Cs2SnO3 (space group Cmcm) by r²SCAN+rVV10 → volume per atom 20.9 Å^3/atom
Sr2CaNbN3 (space group P21/m) by r2SCAN → volume per atom 19.2 Å^3/atom
RbAlH2 (space group Cmcm) by r2SCAN → volume per atom 21.3 Å^3/atom
LaLuF6 (space group C2/m) by r2SCAN → volume per atom 12.6 Å^3/atom
LiGe2N3 (space group Cc) by r2SCAN → volume per atom 10.9 Å^3/atom
V2WRu9 (space group R3m) by r2SCAN → volume per atom 13.7 Å^3/atom
BaAu3 (space group P63/mmc) by PBE → volume per atom 26.6 Å^3/atom
RbNb3O2N4 (space group P-1) by r²SCAN+rVV10 → volume per atom 15.2 Å^3/atom
CuTe2Cl (space group P21) by r²SCAN+rVV10 → volume per atom 28.1 Å^3/atom; vs experiment: CuTe2Cl (P21/c): volume 27.39 Å³/atom (diffraction)
BaMn2S3 (space group Cmcm) by PBE → volume per atom 22.8 Å^3/atom
Cs4KCo2F12 (space group P4/mmm) by r²SCAN+U → volume per atom 19.0 Å^3/atom
PdPtF8 (space group C2) by r2SCAN → volume per atom 12.6 Å^3/atom